Computed values

ordered In0.2Al0.8N (#166); PET-OMat-S+D3(BJ) (machine-learned potential); atomic volume 9.1 A^3/atom
Mg4BiSbN6 (#8); DD-r2SCANH+SOC; calculated band gap 2.46 eV
ordered Sc0.25Ga0.25Al0.5N (#65), +0.75% uniaxial strain parallel to [100]; PBEsol; atomic volume 9.4 A^3/atom
In2Al3As3P2 (Imm2), at 2 GPa; HSE06; calculated minimum direct band gap 1.937 eV
ordered W0.25Mo0.75Se2 (#187), +0.75% uniaxial strain parallel to [11-20]; r2SCAN+D3(BJ); lowest optical-branch frequency at the BZ center (negative for an imaginary mode) 16.59 cm⁻¹
YHfAu2Ge2 (#164); PBEsol; θ_D^el 234.7 K
HfTiFe4 (F-43m); SevenNet-0 (machine-learned potential); atomic volume 13.7 A^3/atom
TaTiC2 (#123); r2SCAN+D3(BJ)-ATM; ab-plane ρ × λ 9.488 10⁻¹⁶ Ω m²; ρλ along the c-axis 9.440 10⁻¹⁶ Ω m²
HfNi3Zn4 (#139); SCAN; mean density of states in a window of roughly ±0.2 eV centred on E_F 0.389 states/eV per atom
Au2CdI4 (#111); PET-OMat-S (machine-learned potential); atomic volume 38.9 A^3/atom
NiPtAl2 (P4/mmm), +1.6% uniaxial strain along [001]; r2SCAN; mean density of states in a window of roughly ±0.2 eV centred on E_F 0.424 states/eV per atom; average v_F 6.471 10⁵ m/s; E_strained − E_unstrained 0.959 meV atom⁻¹; uniaxial stress (tension positive) 1.339 GPa
ZnSc2InN (#123); MACE-MPA-0 (machine-learned potential); C44 72.32 GPa; ν (Hill average) 0.236; polycrystalline longitudinal sound velocity 5.406 km s⁻¹; transverse acoustic velocity v_T in polycrystalline form 3.177 km s⁻¹; θ_D^el 411.5 K
NbRhPb (#216), constrained to the NbRhSn lattice; PBEsol; calculated band gap 0.84 eV
Ba2MgH6 (#164); TM; heat of formation -0.57 eV per atom
ordered ZnS0.75Te0.25 (#160), -4.5% uniaxial strain parallel to [0001]; PBEsol; calculated band gap 0.44 eV
Cu7Ag (#225); rev-vdW-DF2; atomic volume 12.5 A^3/atom
MoPd5 (#65); MACE-MPA-0 (machine-learned potential); G_VRH 78.27 GPa; VRH Young's modulus 205.7 GPa; ν (Hill average) 0.314; polycrystalline longitudinal sound velocity 5.044 km s⁻¹; transverse acoustic velocity v_T in polycrystalline form 2.627 km s⁻¹; θ_D^el 352.3 K
Y4SbP2Se (P2/m); PBEsol; θ_D^el 361.1 K
HfAuAl (#38); PBEsol (remark: doubtful: it relaxed to a cell whose proportions differ from the given one's by over 8%); mean density of states in a window of roughly ±0.4 eV centred on E_F 0.533 states/eV per atom; largest normal-mode wavenumber at the simulation cell's Brillouin-zone center 346.7 cm⁻¹
SiSe2 (silicon diselenide) (#122); PBEsol; atomic volume 25.5 A^3/atom; vs experiment: SiSe2 (Ibam): volume = 28.28 Å³/atom (diffraction)
RbAg3Mg4Sb4 (#107); revTPSS (remark: doubtful: it includes the strain energy of another functional's geometry); mixing enthalpy with respect to P4/nmm RbMgSb and P4/nmm AgMgSb 77.02 meV atom⁻¹
ordered In0.25Ga0.5Al0.25P0.75Sb0.25 (#8); HSE06; heat of formation -0.38 eV per atom
PtSBr2 (#11), (100) in-plane biaxial strain of +2%, no out-of-plane cell relaxation; HSE06; calculated band gap 2.12 eV
CaCuAl6 (P4/mmm); r2SCAN; atomic volume 18.7 A^3/atom